Simulation summary

potassium tetrasilicate (space group P6₃/m, No. 176)
functional: LAK
theoretical band gap: 5.64 eV

beta-NaFeO2-type lithium thiogallate, r2SCAN-optimized structure
functional: LC-ωPBE
theoretical band gap: 9.28 eV
observed: optical gap = 4.02 eV (at 80 K, from a Tauc plot of absorption, on a single crystal)